{"compound": "iridium bismuth sulfide IrBiS", "space_group": "Pca21", "method": "r²SCAN", "lattice parameter along the a axis [Å]": 6.198, "lattice constant b [Å]": 6.178, "lattice parameter c [Å]": 6.203}
{"compound": "Sn4Ge4SeTe7", "space_group": "P1", "system": "neutral Te_Ge (site 2 of 4), vs. pure elements, 32 atoms/cell", "method": "LAK", "remark": "doubtful: it includes the strain energy of another functional's geometry", "formation energy E_f [eV]": 1.01}
{"compound": "CrRh2 intermetallic", "space_group": "P63/mmc", "system": "(0001)-oriented surface, 19.1 Å thick film", "method": "PBEsol", "specific surface energy [J/m²]": 1.69}
{"compound": "Ca2RhIn3 intermetallic", "space_group": "P63/mmc", "system": "(10-10)-oriented surface, 15.3 Å thick film", "method": "HSE06", "DOS near EF (about ±0.2 eV) [states/eV per atom]": 0.444}
{"compound": "FeCo6Ni5 intermetallic", "space_group": "Immm", "method": "PET-OMat-S (machine-learned potential)", "lowest zone-centre optic mode frequency (negative when imaginary) [1/cm]": 131.8}
{"compound": "Zr2NbCN2", "space_group": "I4/mmm", "system": "neutral Va_Zr, vs. pure elements, 30 atoms/cell", "method": "PBEsol", "formation energy E_f [eV]": 3.85}
{"compound": "HfZrSn intermetallic", "space_group": "P-62m", "method": "PBEsol", "lowest zone-centre optic mode frequency (negative when imaginary) [1/cm]": 68.43}
{"compound": "potassium mercury thallium telluride KHgTlTe", "space_group": "F-43m", "method": "PET-MAD-S 1.6 (machine-learned potential)", "longitudinal wave velocity of the polycrystalline aggregate [km/s]": 1.793, "vt (polycrystal) [km/s]": 0.539, "ΘD (elastic) [K]": 56.43}
{"compound": "titanium vanadium ruthenium silicide TiVRuSi2", "space_group": "Pmc21", "method": "PBEsol", "volume per atom [Å^3/atom]": 13.8}
{"compound": "CsCuBr3", "space_group": "C2221", "method": "HSE06", "calculated widest gap in the density of states around EF [eV]": 3.324, "calculated E_LUMO − E_HOMO [eV]": 0.727, "experiment": "band gap 1.8 eV (orthorhombic, face-sharing octahedral dimers, powder, 300 K, diffuse reflectance UV-Vis)"}
{"compound": "cobalt aluminum sulfide CoAl2S4", "space_group": "I41/amd", "system": "Hg_Al, substituted fraction x = 1/8", "method": "PBEsol", "remark": "not the ground state; doubtful: the moment doesn't fit the electron count, so bands are partly filled on this k-mesh", "net spin magnetic moment per cell [Bohr magnetons]": 10.84, "largest atomic spin magnetic moment [Bohr magnetons]": 2.042}
{"compound": "niobium bismuth sulfide Nb9BiS17", "space_group": "R3m", "method": "rMS-RPBEl", "DOS near EF (about ±0.4 eV) [states/eV per atom]": 0.462}
{"compound": "zirconium copper nitride Zr3CuN", "space_group": "Cmcm", "method": "PBEsol", "volume per atom [Å^3/atom]": 16.1}
{"compound": "FePd6Zn5 intermetallic", "space_group": "C2/m", "system": "(100)-oriented surface, 19.6 Å thick film", "method": "PBEsol+DMFT", "calculated bandgap [eV]": 0.00}
{"compound": "LaSnBi2 intermetallic", "space_group": "P4/mmm", "system": "neutral Bi_i, 32-atom supercell", "method": "r²SCAN", "largest displacement of a host atom [Å]": 3.215}
{"compound": "niobium vanadium telluride NbV3Te8", "space_group": "R-3m", "system": "nanosheet, 2 ML", "method": "BEEF-vdW", "total magnetic moment per atom [Bohr magnetons per atom]": 0.33}